Simulation summary

## PbMg3TeSSe2 (Cm)
PET-OMat-S (machine-learned potential) results
atomic volume: 29.8 Å³ per atom

## Cd2HgZnS4 (R3m), uniaxial [1-100] strain of +2%
Stillinger-Weber (force field) results
atomic volume: 23.7 Å³ per atom

## Ga4AlAs5 (I-4)
GFN1-xTB (tight binding) results
atomic volume: 23.5 Å³ per atom

## AgICl6 (Fm-3m)
SevenNet-0 (machine-learned potential) results
atomic volume: 35.4 Å³ per atom

## Ca2RhCuGa (Imm2), 0.5 GPa
r2SCAN+SOC results
atomic volume: 20.4 Å³ per atom

## AgZnSO4F (C2/c)
r2SCAN+D3(BJ)-ATM results
atomic volume: 12.0 Å³ per atom

## Zr3TiN4O2 (Amm2)
r²SCAN results
atomic volume: 16.9 Å³ per atom

## Ir (R-3m)
PBEsol results
atomic volume: 14.1 Å³ per atom
expt.: Ir (Fm-3m): volume = 14.15 Å³/atom (diffraction)